Q: What does DFT (r2SCAN) give for PbMgSSe (R3m) (remark: without LO-TO splitting)?
A: The maximum zone-center phonon frequency (no LO-TO splitting) is 233 cm^-1.

Task: estimate the DFT (PBEsol) result for NaPbH (P2$_{1}$/m, no. 11).
Answer: formation energy from the elements -0.05 eV per atom

Task: estimate the hybrid DFT (HSE06) result for NiPtBr$_{6}$ (R$\bar{3}$, no. 148) (remark: not the ground state).
Answer: calculated band gap 1.70 eV

Q: What does r2SCAN+rVV10 give for Bi$_{2}$STeBr$_{2}$ (P3m1, no. 156)?
A: The electron effective mass is 0.60 m_e.

Task: estimate the DFT (PBEsol) result for InAlP2 (P3m1) (-1.5% biaxial strain in the (0001) plane).
Answer: calculated direct gap E$_{g}$,dir 1.527 eV
As measured, In0.5Al0.5P (zincblende random alloy, F-43m) has a smallest direct gap of 2.6 eV (film, low-temperature optical absorption).

Task: estimate the r2SCAN+D3(BJ) result for CaMgAsCl (R$\bar{3}$m, no. 166) (under 1.5 GPa pressure).
Answer: calculated direct gap E$_{g}$,dir 3.012 eV

Q: What does DFT (r2SCAN) give for Ba2Mn2FeCoP4 (C222)?
A: The longest Co bond length in the first coordination shell is 2.209 Å.

Task: estimate the DFT (PBEsol) result for CsNbBr$_{6}$ (R$\bar{3}$m, no. 166) (remark: doubtful).
Answer: hole effective mass (harmonic mean over directions) 2.241 m_e

Task: estimate the DFT (r2SCAN) result for SrAgSCl (P4/nmm, no. 129) (+2.4% axial strain along [001] at fixed cross-section).
Answer: average distance from each atom to its closest neighbor 2.813 Å, shortest S–neighbor distance in the first coordination shell 2.717 Å and longest S bond length in the first coordination shell 2.717 Å

Task: estimate the MS1 result for InBNP (P3m1, no. 156) (under 7.5 GPa pressure).
Answer: calculated band gap 0.25 eV

Q: What does r2SCAN+D3(BJ)-ATM give for SrCdH$_{2}$O$_{2}$F$_{2}$ (Pm, no. 6)?
A: The electron effective mass is 0.48 m_e.

Task: estimate the DFT (PBEsol) result for Ti3Pt3Pb2Si (P3m1).
Answer: incompressibility 146 GPa

Task: estimate the PET-OMat-S (machine-learned potential) result for half-Heusler HfPtPb.
Answer: lowest optical-branch frequency at the BZ center (negative for an imaginary mode) 125.0 cm^-1, average lattice thermal conductivity at 300 K 7.351 W/m·K and average lattice thermal conductivity of the isotopically pure crystal at 300 K 7.384 W/m·K

Task: estimate the HSEsol result for Ge$_{3}$N$_{4}$ (P31c, no. 159) (under biaxial strain of +1.2% in the (11$\bar{2}$0) plane).
Answer: calculated direct gap E$_{g}$,dir 3.705 eV

Q: What does rev-vdW-DF2 give for layered hexagonal MgMoN$_{2}$ (+4.5% biaxial (10$\bar{1}$0) strain at constant perpendicular cell length)?
A: The calculated direct gap E$_{g}$,dir is 1.488 eV.

Q: What does PET-OMat-S+D3(BJ) (machine-learned potential) give for AgCuAl$_{2}$Se$_{4}$ (I$\bar{4}$2m, no. 121)?
A: The incompressibility is 67 GPa.

Task: estimate the hybrid DFT (HSE06) result for Cs$_{2}$SrMnI$_{5}$Br (I4mm, no. 107).
Answer: volume per atom 44.6 Å3/atom

Task: estimate the PET-OMat-S (machine-learned potential) result for Pt$_{10}$PdAu (C2/m, no. 12).
Answer: incompressibility 230 GPa

Q: What does HSE06+D3 give for β-InSe (P63/mmc) (-1% uniaxial strain along [11-20]) (remark: without LO-TO splitting)?
A: The maximum zone-center phonon frequency (no LO-TO splitting) is 231 cm^-1.
Experiment gives unstrained InSe (P63/mmc) a highest zone-centre phonon of 227 cm⁻¹ (micro-Raman at room temperature).

Q: What does AM05 give for Cu3Au-type MnPt$_{3}$?
A: The volume per atom is 14.4 Å3/atom.
In experiments on it, the volume is 14.83 Å³/atom (diffraction).

Task: estimate the DFT (r2SCAN) result for Nb$_{3}$Mo$_{5}$ (Im$\bar{3}$m, no. 229).
Answer: ν (Hill average) 0.329, speed of sound (longitudinal, polycrystalline) 6.136 km/s, v$_{t}$ (polycrystal) 3.100 km/s and Θ$_{D}$ (elastic) 407.1 K

Task: estimate the MACE-MPA-0 (machine-learned potential) result for In$_{3}$BAsSb$_{3}$ (R3m, no. 160) (remark: without LO-TO splitting).
Answer: maximum zone-center phonon frequency (no LO-TO splitting) 462 cm^-1

Q: What does DFT (PBEsol) give for FeGeF6 (R-3)?
A: The v$_{t}$ (polycrystal) is 2.542 km/s and the Θ$_{D}$ (elastic) is 358.8 K.

Q: What does DFT (PBEsol) give for Ba2Ca2SiGeS8 (Pm)?
A: The electron effective mass is 0.92 m_e.